First-principles data

With PBEsol, we obtain for Hf3SnC (Pm-3m) a computed bandgap of 0.00 eV.
Calculations on Al3BP3Sb (Amm2) with PET-OMat-S (machine-learned potential) yield a Debye temperature ΘD from the average sound velocity of 477.5 K.
Calculations on LiHF (C2/m) with HSE06 (remark: doubtful: it includes the strain energy of another functional's geometry) yield a formation energy of -1.99 eV atom⁻¹.
Calculations on In₄AlP₅ (I4̄m2) with HSE06 yield a computed direct gap Eg,dir of 1.780 eV. Measurements on Al0.2In0.8P (P63mc) find a band gap of 1.8 eV (nanostructure, 300 K, broad cathodoluminescence peak assigned to the shell).